crystal & symmetry & case & theory & calculated band gap [eV] & experiment \\
\hline
cesium antimony iodide (Cs$_{3}$Sb$_{2}$I$_{9}$) & P$\bar{3}$m1, no. 164 & r2SCAN+rVV10 optimized structure & r²SCAN0 & 2.53 & band gap = 2.05 eV (layered perovskite) \\
wurtzite beryllium oxide & - & structure from r2SCAN relaxation & G₀W₀@r²SCAN & 11.18 & band gap = 10.6 eV \\
NaIn(TeO3)2 & Pbca & on the r2SCAN structure & CAM-B3LYP & 7.37 & - \\
cubic double perovskite barium zinc tungstate & - & - & r²SCAN, corrected for spin-orbit coupling & 3.35 & - \\
RbBiGeS$_{4}$ & P2$_{1}$/c, no. 14 & r2SCAN+rVV10 optimized structure & HSE06 hybrid DFT & 2.58 & RbBiGeS4 (monoclinic): band gap = 2.23 eV \\
chalcopyrite AgAlSe2 & I-42d & on the r2SCAN structure & G₀W₀@r²SCAN & 2.60 & band gap = 2.55 eV \\
Pb$_{2}$NbO$_{2}$(SeO$_{3}$)$_{2}$Cl & P2$_{1}$, no. 4 & - & HSE06, corrected for spin-orbit coupling & 3.61 & Pb2NbO2(SeO3)2Cl (monoclinic): band gap = 3.67 eV \\
B1 cesium fluoride & - & - & revTPSS & 5.74 & band gap = 9.8 eV (single crystal, direct) \\